First-principles data

1. Li4Sr3SnGeN6 [Cm, No. 8]: SevenNet-0 (machine-learned potential) Debye temperature ΘD from the average sound velocity 398.3 K
2. InAlSb2 [P-4m2, No. 115], ε_biax = -1.6% in the (001) plane: r2SCAN (remark: without LO-TO splitting) maximum zone-center phonon frequency (no LO-TO splitting) 331 1/cm
3. Ti3NbNi2 [P4/mmm]: PET-OMat-S (machine-learned potential) volume 14.9 A^3/atom
4. Ni3Si [P63/mmc, No. 194]: GFN1-xTB (tight binding) structural energy difference relative to the Pm-3m form -1.18 meV atom⁻¹
5. Mg2HfO4 [Fd-3m, No. 227], P = 16 GPa: PBEsol volume 10.4 A^3/atom
6. CoNiVSi3 [I212121]: PBEsol volume 12.9 A^3/atom
7. YAgTe2 [P212121, No. 19]: PBEsol compression modulus 46 GPa
8. InSb [I4/m, No. 87]: PBEsol volume 27.1 A^3/atom [expt.: InSb (F-43m): volume 33.98 Å³/atom (diffraction)]